With GW (G0W0@r²SCAN), we obtain for Zn₄CdSe₅ [R3m, no. 160] a calculated VBM–CBM gap of 2.16 eV. Experimentally, Cd0.2Zn0.8Se (alloy, zincblende, F-43m) has a band gap of 2.37 eV (film, 300 K, spectroscopic ellipsometry).
Calculations on Ta₂P₃Se₈ [Pbam, no. 55] with HSE06 yield a calculated VBM–CBM gap of 0.00 eV.
Calculations on AuYSe₂ [Ima2, no. 46] with HSE06 yield a calculated VBM–CBM gap of 1.48 eV.
With r²SCAN, we obtain for La3IrPt2Zn3 [P-62m] a calculated VBM–CBM gap of 0.00 eV.
With HSE06, we obtain for ScNiAg₂F₇ [Imm2, no. 44] a calculated VBM–CBM gap of 4.00 eV.
Calculations on YCe₃Na₄S₈ [R3̄m, no. 166] with HSE06 yield a calculated VBM–CBM gap of 2.82 eV.
With r²SCAN, we obtain for Al₆Pd₅La₃ [Pmmn, no. 59] a calculated VBM–CBM gap of 0.00 eV.
Calculations on Cs(NO3)2 [C2/c] with HSE06 yield a calculated VBM–CBM gap of 0.21 eV.
With HSE06, we obtain for Tl2VF4 [I4/mmm] a calculated VBM–CBM gap of 1.61 eV.
Calculations on NaC4N3 [P-1] with HSE06 yield a calculated VBM–CBM gap of 4.91 eV.
With r²SCAN+U+rVV10, we obtain for Cu₂AgCs₂Br₆ [C2/m, no. 12] a calculated VBM–CBM gap of 0.00 eV.
With r²SCAN+rVV10, we obtain for Li₂Cs₂SiTe₄ [P1̄, no. 2] a calculated VBM–CBM gap of 1.80 eV.
Calculations on ZnLa₂BaO₅ [I4/mcm, no. 140] with HSE06 yield a calculated VBM–CBM gap of 4.66 eV. As measured, it has an optical gap of 4.7 eV (roughly, from a Tauc plot for an indirect gap, at an unstated temperature, by diffuse reflectance, on a powder).
Calculations on Sr2CrN3 [P-1] with GW (G0W0@r²SCAN) yield a calculated VBM–CBM gap of 1.67 eV.
With r²SCAN+U, we obtain for BiCo3O8 [P21] a calculated VBM–CBM gap of 1.09 eV.
With HSE06, we obtain for C₁₂H₁₇BO₄S [P1̄, no. 2] a calculated VBM–CBM gap of 4.43 eV.
Calculations on TaNiLaSrO₆ [Cm, no. 8] with HSE06 yield a calculated VBM–CBM gap of 3.94 eV.
Calculations on beta-CuNa₂P₂O₇ with HSE06 yield a calculated VBM–CBM gap of 4.32 eV.
With HSE06, we obtain for C6H12MnN8O2 [C2/c] a calculated VBM–CBM gap of 2.57 eV.
With HSE06, we obtain for InSb₃F₁₈ [P3̄c1, no. 165] a calculated VBM–CBM gap of 6.15 eV.
Calculations on GaIn₄Mg₃ [C2/m, no. 12] with r²SCAN yield a calculated VBM–CBM gap of 0.00 eV.
With HSE06, we obtain for Ni₂O₅P [Pnma, no. 62] a calculated VBM–CBM gap of 0.26 eV.
Calculations on ZnYCl₅ [C2/c, no. 15] with HSE06 yield a calculated VBM–CBM gap of 5.68 eV.
With HSE06, we obtain for Sc₆Si₂SeS₃ [C2/m, no. 12] a calculated VBM–CBM gap of 0.00 eV.